Calculated properties

Task: estimate the GGA-PBEsol result for ScAlO3 (space group #12) (+1.6% (001) biaxial strain).
Answer: cell length a 12.80 Å, unit-cell parameter b 3.166 Å, lattice parameter c 5.793 Å, mass density 3.472 g/cm^3, mean nearest-neighbor separation 1.836 Å and d_min(Sc–first shell) 2.038 Å
As measured, unstrained ScAlO3 (perovskite, Pnma) has a density of 4.28 g/cm³.

Q: What does GGA-PBEsol give for Pb3Ti2SiO9 (space group #123) (at p = 2.5 GPa)?
A: The cell length a is 3.865 Å, the lattice parameter c is 11.38 Å, the mass density is 8.688 g/cm^3, the mean nearest-neighbor separation is 2.040 Å, the d_min(Si–first shell) is 1.726 Å and the longest Si bond length in the first coordination shell is 1.933 Å.

Task: estimate the GGA-PBEsol result for SrCaPb2S6 (space group #121).
Answer: cell length a 6.890 Å, lattice parameter c 11.25 Å, mass density 4.568 g/cm^3 and mean nearest-neighbor separation 2.564 Å

Q: What does GGA-PBEsol give for Ti2PbC MAX phase (+1.5% (0001) biaxial strain)?
A: The cell length a is 3.234 Å, the lattice parameter c is 13.72 Å, the mass density is 8.421 g/cm^3, the mean nearest-neighbor separation is 2.365 Å, the d_min(Pb–first shell) is 3.013 Å and the longest Pb bond length in the first coordination shell is 3.234 Å.
In the lab, unstrained Ti2PbC (P63/mmc) shows a = 3.2 Å (powder) and a density of 8.55 g/cm³ (theoretical density from lattice parameters).

Q: What does PBE+U give for EuHo2S4 (space group #62)?
A: The cell length a is 11.98 Å, the unit-cell parameter b is 3.973 Å and the lattice parameter c is 14.29 Å.

Q: What does PBE+D3(BJ) give for MoReS2Te2 (space group #6)?
A: The cell length a is 5.790 Å, the unit-cell parameter b is 3.242 Å, the lattice parameter c is 13.30 Å, the mass density is 8.020 g/cm^3, the mean nearest-neighbor separation is 2.491 Å and the cell angle beta (conventional cell) is 93.87 deg.

Task: estimate the GGA-PBE result for Mg2GaAl3O8 (space group #12).
Answer: cell length a 10.00 Å, unit-cell parameter b 5.757 Å, lattice parameter c 5.842 Å, mass density 3.958 g/cm^3, mean nearest-neighbor separation 1.867 Å and cell angle beta (conventional cell) 125.3 deg

Q: What does GGA-PBEsol give for SiSn (space group #160) (-1.5% (0001) biaxial strain)?
A: The cell length a is 4.150 Å, the lattice parameter c is 42.22 Å, the mass density is 4.644 g/cm^3, the mean nearest-neighbor separation is 2.508 Å, the d_min(Sn–first shell) is 2.562 Å and the longest Sn bond length in the first coordination shell is 2.802 Å.

Q: What does PBE+D3(BJ) give for HfTi4Se10 (space group #164)?
A: The cell length a is 3.534 Å, the lattice parameter c is 29.41 Å, the mass density is 6.054 g/cm^3, the mean nearest-neighbor separation is 2.568 Å, the d_min(Ti–first shell) is 2.551 Å and the longest Ti bond length in the first coordination shell is 2.552 Å.

Q: What does GGA-PBEsol give for Pd2Au3Cu2Si3 (space group #10) (ε_[010] = -0.8%, uniaxial)?
A: The cell length a is 5.859 Å, the unit-cell parameter b is 2.814 Å, the lattice parameter c is 9.495 Å, the mass density is 11.12 g/cm^3, the mean nearest-neighbor separation is 2.460 Å and the d_min(Cu–first shell) is 2.371 Å.

Task: estimate the GGA-PBE result for a free-standing 2D crystal of WMoSe3Te.
Answer: cell length a 3.383 Å, unit-cell parameter b 5.842 Å, mean nearest-neighbor separation 2.574 Å and thickness t measured between outermost atomic centres 3.558 Å

Task: estimate the GGA-PBE result for Rb4CuPBr3 (space group #187) (at p = 1 GPa).
Answer: cell length a 9.827 Å, lattice parameter c 4.234 Å, mass density 3.170 g/cm^3, mean nearest-neighbor separation 3.074 Å, d_min(Cu–first shell) 2.117 Å and longest Cu bond length in the first coordination shell 2.117 Å

Task: estimate the PBE+U result for Ni2TeSe2O8 (space group #15).
Answer: cell length a 12.68 Å, unit-cell parameter b 5.274 Å, lattice parameter c 11.61 Å and cell angle beta (conventional cell) 100.2 deg

Task: estimate the GGA-PBEsol result for Ti4GaAlC2 (space group #187).
Answer: cell length a 3.042 Å, lattice parameter c 13.47 Å, mass density 4.802 g/cm^3 and mean nearest-neighbor separation 2.278 Å

Task: estimate the GGA-PBEsol result for Ag2CuSn (space group #31) (at p = 12 GPa).
Answer: cell length a 4.493 Å, unit-cell parameter b 4.845 Å, lattice parameter c 5.650 Å, mass density 10.75 g/cm^3, mean nearest-neighbor separation 2.735 Å and d_min(Cu–first shell) 2.751 Å

Task: estimate the GGA-PBEsol result for B2 RuAl (space group #221).
Answer: cell length a 2.976 Å, mass density 8.069 g/cm^3 and mean nearest-neighbor separation 2.577 Å
As measured, it has a = 2.992 Å (diffraction) and a density of 7.95 g/cm³ (B2).